Calculated properties

rhombohedral LiIn₂S₃Br (space group R3̄m) by HSE06 -> calculated minimum direct band gap 2.72 eV, calculated SOC-corrected band gap 2.72 eV
monoclinic CsKTiSeS₂ (space group C2/m) by HSE06 -> calculated minimum direct band gap 2.24 eV, calculated SOC-corrected band gap 2.23 eV
tetragonal Rb₂Ga₃ (space group I4/mmm) by HSE06 -> calculated minimum direct band gap 0.61 eV, calculated SOC-corrected band gap 0.50 eV
rhombohedral Th₄UO₁₀ (space group R3̄m) by HSE06 -> calculated minimum direct band gap 2.66 eV
tetragonal AgPuTe₂ (space group P4̄2₁m) by r²SCAN+rVV10 -> calculated minimum direct band gap 0.47 eV, calculated SOC-corrected band gap 0.25 eV
Rb3YF7 (space group Cm) by HSE06 -> calculated minimum direct band gap 3.14 eV
K2Tl2PtO6 (space group C2/m) by r²SCAN -> calculated minimum direct band gap 1.77 eV, calculated SOC-corrected band gap 1.44 eV
orthorhombic TiO₂ (space group Pnma) by r²SCAN -> calculated minimum direct band gap 3.76 eV; vs experimental value: TiO2 (anatase, I41/amd): smallest direct gap = 3.98 eV (experiment quoted from earlier work)